Computed values

NiMoO3 in R-3 by PET-OMat-S (machine-learned potential) (remark: doubtful: it relaxed to a cell whose proportions differ from the given one's by over 8%; without LO-TO splitting) -> highest phonon wavenumber at q = 0 (without LO–TO splitting) 605 cm^-1
Ba$_{2}$Cu$_{3}$AgO$_{4}$ in No. 12 by DFT (r2SCAN) (remark: without LO-TO splitting) -> highest phonon wavenumber at q = 0 (without LO–TO splitting) 621 cm^-1
K2Li2SeTe in P4mm, +1.2% uniaxial strain along [110] by PET-OMat-S (machine-learned potential) (remark: without LO-TO splitting) -> highest phonon wavenumber at q = 0 (without LO–TO splitting) 334 cm^-1
Sn$_{4}$TiS$_{4}$Se$_{6}$ in No. 156 by PET-OMAD-S+D3(BJ) (machine-learned potential) (remark: without LO-TO splitting) -> highest phonon wavenumber at q = 0 (without LO–TO splitting) 331 cm^-1
Pt3Ga in Pm-3m, on the lattice of Pt3Sn by PET-MAD-S 1.6 (machine-learned potential) (remark: without LO-TO splitting) -> highest phonon wavenumber at q = 0 (without LO–TO splitting) 151 cm^-1
Zr6Al2GaC3 in C2/m, -2% biaxial strain in the (001) plane by PET-OMAD-S (machine-learned potential) (remark: without LO-TO splitting) -> highest phonon wavenumber at q = 0 (without LO–TO splitting) 623 cm^-1
dreyerite (BVO), biaxially strained by +2.25% in the (001) plane by DFT-PBEsol (remark: without LO-TO splitting) -> highest phonon wavenumber at q = 0 (without LO–TO splitting) 844 cm^-1 [experiment: unstrained BiVO4 (I41/amd): highest zone-centre phonon = 858 cm⁻¹ (Raman)]
zirconium monogermanide in No. 63, biaxially strained by -1.5% in the (001) plane by DFT (r2SCAN) (remark: without LO-TO splitting) -> highest phonon wavenumber at q = 0 (without LO–TO splitting) 255 cm^-1
ScAl$_{3}$N$_{4}$ in No. 160, under biaxial strain of +1.5% in the (0001) plane, other dimensions fixed by DFT-PBEsol (remark: without LO-TO splitting) -> highest phonon wavenumber at q = 0 (without LO–TO splitting) 783 cm^-1
K$_{2}$Li$_{2}$TiSe$_{4}$ in No. 21 by DFT-PBEsol (remark: without LO-TO splitting) -> highest phonon wavenumber at q = 0 (without LO–TO splitting) 448 cm^-1
CdZn5Te6 in R3m by PET-OMat-S+D3(BJ) (machine-learned potential) (remark: without LO-TO splitting) -> highest phonon wavenumber at q = 0 (without LO–TO splitting) 200 cm^-1
CdBe$_{3}$S$_{3}$Se in No. 25, uniaxial strain ε = +1.5% along [100] by DFT (r2SCAN) (remark: without LO-TO splitting) -> highest phonon wavenumber at q = 0 (without LO–TO splitting) 606 cm^-1
LaY$_{3}$Sb$_{2}$Se$_{2}$ in No. 6, biaxially strained by -0.5% in the (100) plane by DFT-PBEsol (remark: without LO-TO splitting) -> highest phonon wavenumber at q = 0 (without LO–TO splitting) 194 cm^-1
MoVIr$_{2}$ in No. 123 by PET-OMat-S (machine-learned potential) (remark: without LO-TO splitting) -> highest phonon wavenumber at q = 0 (without LO–TO splitting) 277 cm^-1
L12 TiRh$_{3}$, ε = +3% along [111], all other strain components zero by PET-MAD-S 1.6 (machine-learned potential) (remark: without LO-TO splitting) -> highest phonon wavenumber at q = 0 (without LO–TO splitting) 222 cm^-1
In$_{2}$Ga$_{2}$PAs$_{3}$ in No. 156, ε = +3.6% along [0001], all other strain components zero by DFT-PBEsol (remark: without LO-TO splitting) -> highest phonon wavenumber at q = 0 (without LO–TO splitting) 300 cm^-1
CsRb3Se2 in P-4m2, on the lattice of CsRb3S2 by hybrid DFT (HSE06) (remark: without LO-TO splitting) -> highest phonon wavenumber at q = 0 (without LO–TO splitting) 121 cm^-1
Li3AsSe3S in Cm, on the lattice of Li3SbSe3S by PET-MAD-S 1.6 (machine-learned potential) (remark: without LO-TO splitting) -> highest phonon wavenumber at q = 0 (without LO–TO splitting) 362 cm^-1
TaIr2Cu in I4/mmm, +1.6% biaxial strain in the (001) plane by hybrid DFT (HSE06) (remark: without LO-TO splitting) -> highest phonon wavenumber at q = 0 (without LO–TO splitting) 209 cm^-1
CsVS$_{2}$ in No. 15, uniaxial strain ε = -2% along [010] by SevenNet-l3i5 (machine-learned potential) (remark: without LO-TO splitting) -> highest phonon wavenumber at q = 0 (without LO–TO splitting) 451 cm^-1
In$_{3}$AlAs$_{4}$ in No. 6 by DFT (r2SCAN) (remark: without LO-TO splitting) -> highest phonon wavenumber at q = 0 (without LO–TO splitting) 338 cm^-1
La$_{3}$Y$_{3}$Bi$_{3}$Te$_{2}$Se in No. 8, pressure: 4 GPa by DFT (r2SCAN) (remark: without LO-TO splitting) -> highest phonon wavenumber at q = 0 (without LO–TO splitting) 174 cm^-1
AgBiF$_{4}$ in No. 123 by SevenNet-l3i5 (machine-learned potential) (remark: without LO-TO splitting) -> highest phonon wavenumber at q = 0 (without LO–TO splitting) 335 cm^-1
Ba$_{2}$Al$_{3}$Ag in No. 166 by DFT-PBEsol (remark: without LO-TO splitting) -> highest phonon wavenumber at q = 0 (without LO–TO splitting) 232 cm^-1